According to DFT-r2SCAN, Sc3Cu2AgSe6 in P-31m has a formation energy of -1.23 eV atom⁻¹.

At the GAM level, a neutral Ti vacancy (site 1 of 2) in Ti3MnPt12 in P4/mmm (32-atom cell, from the pure elements) (remark: doubtful: it includes the strain energy of another functional's geometry) shows an E_form of 3.30 eV.

According to DFT-HSE06, Zr_La in LaPbO2Cl in P21/m, monoclinic (1 in every 6 substituted) (remark: doubtful: it includes the strain energy of another functional's geometry) has an energy of substitution of 2.36 eV.

According to DFT-PBEsol, neutral v_I (site 2 of 2) in CsAuI4O12 in C2, monoclinic (calculated in a cell of 36 atoms) has an average outward displacement of the defect's nearest neighbors of -0.820 Å and a greatest distance moved by any host atom of 1.563 Å.

According to DFT-PBEsol, a neutral Zn vacancy (next to 8 Ag and 4 Zn) in Ag4Zn3 in I4/mmm (35-atom cell) has an electronic density of states near the Fermi level (within about 0.4 eV) of 0.272 states/eV per atom.

According to DFT-PBEsol, neutral v_Cu (site 1 of 5) in NiCu5 in Amm2, orthorhombic (Ni-rich environment, 36 atoms per supercell) has an E_form of 1.46 eV.

According to r2SCAN+SOC, Hf_Ti in TiCoNi2Al4 in P4/mmm, tetragonal (1 in every 4 substituted) has an electronic density of states near the Fermi level (within about 0.4 eV) of 0.523 states/eV per atom.

At the DFT-HSE06 level, neutral v_Sn (site 2 of 3) in Ca2IrSn8 in P4/mmm, tetragonal (supercell size: 33 atoms, reference: pure elements) (remark: doubtful: it includes the strain energy of another functional's geometry) shows an E_form of 0.67 eV.

At the DFT-PBEsol level, a (1 1 0)-oriented surface of MgRuNiAl in F-43m, cubic (t_film = 16.8 Å) shows a computed bandgap energy of 0.00 eV.

According to HSE12s, Fe5Co in P2/m, monoclinic (remark: doubtful: the cell isn't fully relaxed) has an electronic density of states near the Fermi level (within about 0.4 eV) of 0.409 states/eV per atom, a spin polarization near the Fermi level of -42.99 % and a maximum local spin moment of 3.508 Bohr magnetons.

At the DFT-r2SCAN level, Pt8Ag4Se15S in Pm, monoclinic shows an electronic density of states near the Fermi level (within about 0.4 eV) of 0.464 states/eV per atom.

At the DFT-HSE06 level, a neutral Se-on-In antisite (site 7 of 8) in a sheet of In8Te2Se3S3 (32-atom cell, from the pure elements) (remark: doubtful: it includes the strain energy of another functional's geometry) shows an E_form of 2.09 eV.

According to PBEsol+SOC, the (001) surface of MnAl2Ge in Cmcm (3.9 Å film) has a net magnetic moment μ of 0.07 μB per atom.

At the DFT-r2SCAN level, Ca_Mg (site 1 of 2) in Mg3WPt12 in P4/mmm, tetragonal (1 in every 6 substituted) shows an electronic density of states near the Fermi level (within about 0.4 eV) of 0.644 states/eV per atom.

As measured, Cu2ZnSiS4 (Pc) has a = 6.134 Å (synchrotron powder X-ray diffraction, on the paper's own axes). At the DFT-r2SCAN level, copper zinc silicon sulfide in Pc, monoclinic shows a cell parameter a of 6.112 Å, a cell length b of 6.369 Å and a unit cell dimension c of 9.573 Å.

According to DFT-PBEsol, Ru2Ni2Cu in P-3m1, trigonal has a computed bandgap energy of 0.00 eV.

According to DFT-PBEsol, Pb_In in Hf6FeIn2 in P-62m, hexagonal (1 in every 6 substituted) has an electronic density of states near the Fermi level (within about 0.4 eV) of 0.991 states/eV per atom.

According to DFT-r2SCAN, Au_Ag in Nb6PtAg in Pm-3, cubic (1 in every 4 substituted) has an energy of substitution of -1.24 eV.

According to DFT-HSE06, Ge_Al (site 4 of 4) in In2Al4N3P3 in P3m1, trigonal (1 in every 12 substituted) (remark: doubtful: it includes the strain energy of another functional's geometry) has an energy of substitution of 1.77 eV.

According to DFT-r2SCAN, neutral Sc_i in Sc2AuGa3 in P3m1, trigonal (calculated in a cell of 36 atoms) has an electronic density of states near the Fermi level (within about 0.4 eV) of 0.366 states/eV per atom.

According to vdW-DF-cx, the (001) surface of layered perovskite Sr2RuO4 in I4/mmm (19.0 Å film) has an E_vac − EF of 2.21 eV.

At the HLE16 level, Al_C in Ba3RhC3N3 in P63/m, hexagonal (1 in every 12 substituted) shows a computed electronic gap between occupied and empty levels of 0.000 eV.

According to optB88-vdW, neutral H_i in Ag3Zn4Al4 in P-1, triclinic (calculated in a cell of 33 atoms) has an electronic density of states near the Fermi level (within about 0.4 eV) of 0.290 states/eV per atom.

At the DFT-PBEsol level, Sn_Pb in PbRu2TiO6 in R3, rhombohedral (1 in every 4 substituted) shows an energy of substitution of -0.24 eV.

According to r2SCAN+D4, neutral Li_i in CsRbTeF6 in P3, trigonal (supercell size: 27 atoms, reference: pure elements) has an E_form of -1.08 eV.

At the DFT-HSE06 level, neutral Al_Nb in TiAlNb2C4 in P-1, triclinic (supercell size: 32 atoms, reference: pure elements) (remark: doubtful: it includes the strain energy of another functional's geometry) shows an E_form of 2.64 eV.

At the PET-OMat-S (machine-learned potential) level, SrCaAg in I4mm, tetragonal shows a cell volume per atom of 34.4 Å3/atom.

According to LDA (VWN), ordered Ba0.75Ca0.25O in Pm-3m, cubic has an orientationally averaged effective hole mass (harmonic average) of 1.037 mₑ.

According to r2SCAN+D3(BJ)-ATM, a (0001)-oriented surface of Sc6Sn2O in P-3m1, trigonal (t_film = 10.2 Å) has an E_vac − EF of 3.83 eV.

Experimentally, CdO (phase not stated) has a band gap of 0.84 eV (100 K, indirect, thermoreflectance). According to PBE0, cadmium oxide in Pmmn, orthorhombic has a computed largest energy gap near the Fermi level of 1.934 eV and a computed electronic gap between occupied and empty levels of 1.934 eV.

At the rVV10 level, P_Se (site 6 of 6) in TiSnTaSe6 in P3m1, trigonal (1 in every 24 substituted) shows an electronic density of states near the Fermi level (within about 0.4 eV) of 0.399 states/eV per atom.

At the v2-sregTM level, Mg2ScPd in F-43m shows an electronic density of states near the Fermi level (within about 0.2 eV) of 0.821 states/eV per atom and an average band velocity magnitude at EF of 3.698 10⁵ m/s.